First-principles data

- ordered WSe$_{0.5}$Te$_{1.5}$ [#156]: MACE-MPA-0+D3(BJ) (machine-learned potential) volume 23.4 Å³ per atom
- Al1 Bi2 Fe1 O6 [#146], +2.4% biaxial strain in the (11-20) plane: MACE-MPA-0 (machine-learned potential) volume 12.8 Å³ per atom
- ZnPb3O4 [P4mm]: MACE-MPA-0+D3(BJ) (machine-learned potential) volume 18.4 Å³ per atom
- Ba2 O6 Sn1 Ti1 [#99], +1% biaxial strain in the (001) plane: PET-OMAD-S (machine-learned potential) volume 13.6 Å³ per atom
- In1 Li3 O2 [#64]: SevenNet-0 (machine-learned potential) (remark: doubtful: it relaxed to a cell whose proportions differ from the given one's by over 8%) volume 13.6 Å³ per atom
- tetragonal PbTiO$_{3}$: AM05 (remark: doubtful: it relaxed to a cell whose proportions differ from the given one's by over 8%) volume 13.3 Å³ per atom; vs measured: volume = 12.62 Å³/atom (298 K, diffraction)
- Co1 Ni4 Si10 [#12], -1.5% uniaxial strain along [010]: MACE-MPA-0 (machine-learned potential) volume 13.3 Å³ per atom
- hexagonal close-packed Rh, +1% uniaxial strain along [0001]: PBE volume 14.1 Å³ per atom; vs measured: unstrained Rh (Fm-3m): volume = 13.75 Å³/atom (diffraction)
- Cd1 Ge4 Ni3 S8 [#6]: PBE volume 22.4 Å³ per atom
- K3Ca2SbO6 [Fddd], -2.4% uniaxial strain along [010]: MACE-MPA-0+D3(BJ) (machine-learned potential) volume 14.8 Å³ per atom
- 19H-SiC [P3m1], +1.5% biaxial strain in the (0001) plane: PET-MAD-S 1.6+D3(BJ) (machine-learned potential) volume 10.5 Å³ per atom; vs measured: unstrained SiC (P3m1): volume = 10.34 Å³/atom (diffraction)
- Co3 Ge1 Pd3 Si2 [#6]: MACE-MPA-0 (machine-learned potential) volume 13.1 Å³ per atom